DFT results

Compound & Functional & Mean atomic volume [Å³ per atom] & expt. \\
\hline
glaserite-type K$_{3}$ScV$_{2}$O$_{8}$ & r2SCAN & 15.2 & volume = 15.36 Å³/atom (293 K, diffraction) \\